Simulation summary

NbGaBa2O6 (#123), ε = -2.4% along [100], all other strain components zero; DD-RSH-CAM; theoretical band gap 3.07 eV
Cu3Au-type Cu3Pt; TM; theoretical band gap 0.00 eV [observed: band gap = 0 eV (ordered L1_2, metallic, no gap)]
CoAg2SiTe4 (#121), ε_biax = +2.4% in the (001) plane, all other strains zero; HSE06; theoretical band gap 0.85 eV
Zr4NbN4 (I4/m); r2SCAN; theoretical band gap 0.00 eV
PtCo2 (#63), ε = -3.6% along [100], all other strain components zero; PBEsol; theoretical band gap 0.00 eV
zircon VScO4, +3% (001) biaxial strain; M06-SX; theoretical band gap 4.94 eV [observed: unstrained VScO4 (I41/amd): optical gap = 3.49 eV (77 K, lowest band of the luminescence excitation spectrum)]
Cs2SiH6 (#225), -2% [001] uniaxial strain; PBEsol; theoretical band gap 2.28 eV
GaCu2AuS4 (#121), +1% (001) biaxial strain; PBEsol+DMFT; theoretical band gap 0.00 eV
BiGaZn2O6 (#146); TPSSh; theoretical band gap 1.21 eV
La6MoO12 (R-3); WC; theoretical band gap 2.47 eV
Sr2CoB2O6 (C2/m); HSE06; theoretical band gap 4.22 eV [observed: band gap = 3.5 eV (powder, UV-vis diffuse reflectance)]
SnGeSi4 (#8); HSE06; theoretical band gap 0.89 eV
Zr2HfScN4 (#10); r2SCAN; theoretical band gap 0.00 eV
CoLaGe (#129), keeping the LaCoSi lattice; PBEsol; theoretical band gap 0.00 eV
Ge6H16O4P2 (#2); HSE06+D3(BJ); theoretical band gap 4.14 eV
BaCuSn2 (Cmcm); HSE06; theoretical band gap 0.00 eV